Simulation summary

Q: What does LDA give for Sb₂STe₂ (space group Cm)?
A: The calculated E_gap is 0.2 eV.

Task: estimate the r2SCAN result for spinel ZnCr2S4 (space group Fd-3m) (-1.5% uniaxial strain along [001], other dimensions held).
Answer: total magnetic moment per atom 0.9 μ_B/atom
Experimentally, unstrained ZnCr2S4 (Fd-3m) has a saturation moment per atom of 0.8571 μB (single crystal, in a saturating field, 1.5 K, pulsed-field magnetisation).

Task: estimate the PBEsol result for Mn₂OS (space group P4̄m2).
Answer: crystal density 4.482 g/cm³, mean NN distance 2.047 angstrom, length of lattice vector a 3.569 angstrom, c 4.593 angstrom and S-site bond length averaged over the 4 nearest neighbours 2.339 angstrom

Task: estimate the revPBE result for body-centered cubic Ta.
Answer: B0 197 GPa
As measured, Ta (Im-3m) has a bulk modulus of 191 GPa (bcc).